DFT results

[HSE] cubic potassium hexahydridosilicate (Fm-3m, no. 225): calculated minimum direct band gap = 3.57 eV
[HSE] ordered Mg0.5Zn0.5O (Cm, no. 8): calculated minimum direct band gap = 3.83 eV, volumetric mass density = 4.26 g/cm³, energy relative to the most stable decomposition products = 41 meV atom⁻¹ [measured: Mg0.5Zn0.5O (alloy, P63mc): band gap 4.5 eV (film)]
[r²SCAN] AlCmO3 (Pnma, no. 62): formation energy from the elements = -3.47 eV atom⁻¹
[HSE] CdCaBaP2 (Cmc21, no. 36): formation energy from the elements = -1.05 eV atom⁻¹
[HSE] ordered Hg0.5Zn0.5S2C2N2 (I-4, no. 82): calculated minimum direct band gap = 3.94 eV
[a study of an altermagnet's splitting in HSE06 (with r2SCAN's k-mesh correction)] MnCdS2 (Pna21, no. 33) (remark: from a coarse k-mesh): average altermagnetic spin splitting (HSE06) = 0.010 eV
[r²SCAN] SnSr3TeS7 (P63, no. 173): electronic contribution to the dielectric constant from r2SCAN = 4.90
[r2SCAN+D4] VOICl6 (P-1): mean atomic volume = 26.8 Å^3/atom